Simulation summary

Ga₅AlP₆ (Cm, no. 8) by DFT (PBEsol) (remark: doubtful) => CBM effective mass 0.34 m0
Ga₂Al₂NAs₃ (Amm2, no. 38) by DFT (PBEsol) => formation energy from the elements -0.27 eV/atom
NbWCN (Pmm2, no. 25), ε_biax = -3% in the (010) plane by rev-vdW-DF2 => volume 10.3 Å³ per atom
PbSe, sheet, +1% uniaxial strain in its plane, at right angles to a shortest lattice vector, other dimensions held by rVV10 => ionisation energy 4.67 eV
CoNi (R-3m) by DFT (PBEsol) => formation energy from the elements 0.01 eV/atom
Hf₂SnS₆, sheet by WC => ionisation energy 6.52 eV
SiSn (Imm2), +2% uniaxial strain along [100] by DFT (PBEsol) => maximum first-shell Si–neighbour separation r_max 2.611 angstrom, avg. transverse strain ε_T -0.457 %
Ba₂SrTi₃O₉ (Amm2, no. 38) by mBJ => calculated bandgap energy 2.94 eV
YScInN3 (Cm) by DFT (PBE) (remark: doubtful: it includes the strain energy of another functional's geometry) => formation energy from the elements -1.07 eV/atom
HgGaO₂ (P4mm, no. 99) by PBE+D3(BJ) => density 8.473 g cm⁻³, nearest-neighbor distance averaged over all atoms 2.067 angstrom, cell length a 3.785 angstrom, unit-cell parameter c 4.136 angstrom, ⟨d_NN⟩ (Hg site, 4-fold coordination) 2.497 angstrom
Pt₄SSe₄Te₃ (P3m1, no. 156) by PBE+D3(BJ) => volume 20.9 Å³ per atom
InBAsSb (Pmm2, no. 25), ε_biax = +0.5% in the (001) plane by DFT (PBEsol) => volume 22.4 Å³ per atom
HfNbO4 (R-3m) by SevenNet-l3i5 (machine-learned potential) => lowest Γ-point phonon frequency excluding acoustic modes (imaginary reported as negative) 64.51 cm^-1
AlVC₂ (P3m1, no. 156), ε_biax = +2% in the (0001) plane by DFT (PBE) => out-of-plane strain normal to (0001) -1.984 %
LiNbO3-type ZnSnO3 (R3c) by DFT (PBE) => formation energy from the elements -1.55 eV/atom
spinel Ge₃N₄ by DFT (PBE) => G_Hill 155.9 GPa, aggregate Young's modulus Y (VRH) 370.7 GPa, elastic stiffness constant C11 330.8 GPa, elastic stiffness constant C12 132.5 GPa, elastic stiffness constant C44 211.2 GPa [measured: shear modulus = 141 GPa (γ, spinel, nanoindentation)]
Pt₄GeSi₃ (R3m, no. 160) by PET-OMat-S (machine-learned potential) => lowest Γ-point phonon frequency excluding acoustic modes (imaginary reported as negative) -57.14 cm^-1
MgMn6Sn6 (P6/mmm) by DFT (PBE) => volume 17.7 Å³ per atom
In₃Ga₂PAs₄ (Imm2, no. 44) by DFT (PBE) => volume 26.6 Å³ per atom
wurtzite InN by HSE06 hybrid DFT => calculated direct gap E_g,dir 0.562 eV [measured: band gap = 0.7 eV (approximate)]
ZrNi2 (Fd-3m), at 3 GPa by DFT (PBEsol) => volume 13.3 Å³ per atom [measured: ZrNi2 (Fd-3m) at ambient pressure: volume = 13.78 Å³/atom (diffraction)]
CdZnGe₂O₆ (R3, no. 146) by SevenNet-l3i5 (machine-learned potential) => volume 11.1 Å³ per atom
In₅Bi₃ (I4/mcm, no. 140), -3% uniaxial deformation along [110] by DFT-LDA => avg. transverse strain ε_T 1.375 %
Ga₄PAsSb₂ (Pm, no. 6), -2.4% uniaxial deformation along [100] by DFT (PBE) => calculated bandgap energy 0.00 eV
Hf₂MoWFe₈ (P3m1, no. 156) by r2SCAN meta-GGA (remark: doubtful: it includes the strain energy of another functional's geometry) => formation energy from the elements 0.09 eV/atom
CrZr₄NbN₆ (P-3m1, no. 164) by LAK => average DOS within approximately ±0.4 eV of the Fermi level 0.311 states/eV per atom, degree of spin polarisation around E_F -4.95 %, largest atomic spin magnetic moment 2.386 μ_B
AlBP₂ (Cm, no. 8) by PET-OMAD-S (machine-learned potential) => volume 17.3 Å³ per atom
LiPdAl₂ (Fm-3m, no. 225) by DFT (PBEsol) => lowest Γ-point phonon frequency excluding acoustic modes (imaginary reported as negative) 199.5 cm^-1
SnGe (P2/c, no. 13) by PET-MAD-S 1.6 (machine-learned potential) => formation energy from the elements 0.29 eV/atom
LuAgS₂ (I4₁/amd, no. 141) by DFT (PBEsol) => CBM effective mass 0.25 m0
CaSnZr2S6 (P4/mmm) by DFT (PBE) => density 3.580 g cm⁻³, nearest-neighbor distance averaged over all atoms 2.695 angstrom, cell length a 4.982 angstrom, unit-cell parameter c 9.969 angstrom, ⟨d_NN⟩ (S site, 2-fold coordination) 2.492 angstrom
rutile TiO₂ (P4₂/mnm, no. 136), ε_biax = -1% in the (001) plane by r2SCAN meta-GGA => volume 10.3 Å³ per atom [measured: unstrained TiO2 (P42/mnm): volume = 10.38 Å³/atom (diffraction)]